Compound; Space group; Case; Functional; V/N [Å3/atom]; observed
4H-copper; -; -; DFT-PBE; 12.0; Cu (Fm-3m): volume = 11.83 Å³/atom (diffraction)
CuTa; P6̄m2; -; EAM (force field); 14.3; -
HgCdMgSe₃; P3m1; -; MACE-MPA-0 (machine-learned potential); 29.5; -
SnGe₂N₄; Pm; ε_[100] = -0.75%, uniaxial; MACE-MPA-0 (machine-learned potential); 14.0; -
Pb3ZnS4; R-3m; at 2 GPa; PBE+D3; 23.0; -
AlSb (aluminum antimonide); P4/mmm; -; DFT-PBEsol; 21.8; AlSb (F-43m): volume = 28.86 Å³/atom (diffraction)
Al₂Zn₃Ge₃N₈; Cmm2; (001) in-plane biaxial strain of +0.75%; DFT-PBEsol; 11.3; -
B2 cesium chloride; -; -; DFT-PBEsol; 33.6; volume = 34.84 Å³/atom (diffraction)
MgGeAs2; Pna21; -; DFT-PBE; 25.6; -
TbMn4Sb12; Im-3; -; DFT-PBE; 23.8; -
Ti₈N₅; P4̄m2; -; PET-OMat-S (machine-learned potential); 11.7; -
Y4Se3; R-3m; -; DFT-r2SCAN; 25.9; -
InAl₂Ni; P2/m; -; PET-OMAD-S (machine-learned potential); 16.3; -
parkerite-type Bi₂Pd₃Se₂; -; -; DFT (LDA); 21.1; -
ordered In₀.₅Al₀.₅N; P3m1; -; SevenNet-0 (machine-learned potential); 13.2; -
chalcopyrite copper aluminum diselenide; -; -; PET-OMAD-S (machine-learned potential); 21.3; volume = 21.54 Å³/atom (diffraction)